DFT results

crystal; symmetry; system; functional; computed band gap [eV]; measured
tetragonal F4 In2 Sn1; I4/mmm; -; HSEsol+SOC; 1.54; -
Cu2CdSnSTe3; Cm; at 0.5 GPa; HISS+SOC; 1.07; -
Tl2SnCd2Te4; C2/m; on the lattice of Tl2SnZn2Te4; HSE06 hybrid DFT; 0.75; -
rhombohedral In1 N2 Sc1; R-3m; biaxial ε_∥ = +1.6%, (0001) plane; DD-RSH-CAM; 2.97; -
Sr2AuO2I; R-3m; -; DFT (PBEsol); 2.41; -
orthorhombic Al1 B2 Ga2 N5; Imm2; under 6 GPa; r2SCAN+rVV10; 3.43; -
B2 RuAl; Pm-3m; -3.6% uniaxial deformation along [001]; TASK; 0.00; unstrained RuAl (Pm-3m): band gap = 0 eV (metallic, no gap)
NiAs-type ScTe; P63/mmc; -2% biaxial strain in the (11-20) plane; DFT-LDA; 0.00; -
orthorhombic In1 N4 Sc3; Cmmm; -; HSE12s; 2.05; -
tetragonal Pt3 W1; I4/mmm; -; DFT (PBEsol); 0.00; -
monoclinic As4 O5; P2_1/m; -; HISS+SOC; 3.23; -
tetragonal Al1 V3; P4/mmm; biaxial ε_∥ = -2.4%, (100) plane; AM05; 0.00; unstrained Al1 V3 (phase not stated): band gap = 0 eV (a metal, no gap)